Calculated properties

Within r2SCAN, ZrMoN2 (space group P-6m2) (remark: without LO-TO splitting) is found to have a highest-frequency Γ mode without LO–TO splitting of 598 cm-1.

Within r2SCAN, TaNbN (space group P3m1) is found to have an elastic modulus C13 of 219.8 GPa, an elastic modulus C33 of 421.2 GPa, an elastic modulus C44 of 111.5 GPa, an unscreened plasma energy averaged over polarisation directions of 6.008 eV, a Drude ħω_p (ab-plane component) of 5.536 eV and a Drude ħω_p (c-axis component) of 6.855 eV.

Within Stillinger-Weber (force field), wurtzite ZnS (space group P6_3mc) (under uniaxial strain of -1% in the [0001] direction) is found to have a strain energy Es of 0.399 meV/atom and an axial stress under uniaxial loading (tensile positive) of -0.665 GPa.

β-cristobalite-type GeO2 (space group I-42d) was studied in PBEsol (remark: doubtful), where its lattice thermal conductivity at 300 K, averaged over x, y and z equals 11.27 W/(m·K), its κL perpendicular to c at 300 K equals 12.40 W/(m·K), its c-axis phonon thermal conductivity κph at T = 300 K equals 8.987 W/(m·K) and its mean κ_lat of the monoisotopic crystal at T = 300 K equals 11.43 W/(m·K). Measurements on GeO2 (P42/mnm) find a thermal conductivity of 52.9 W/(m K) (film, 1100 nm, along c, 300 K, time-domain thermoreflectance).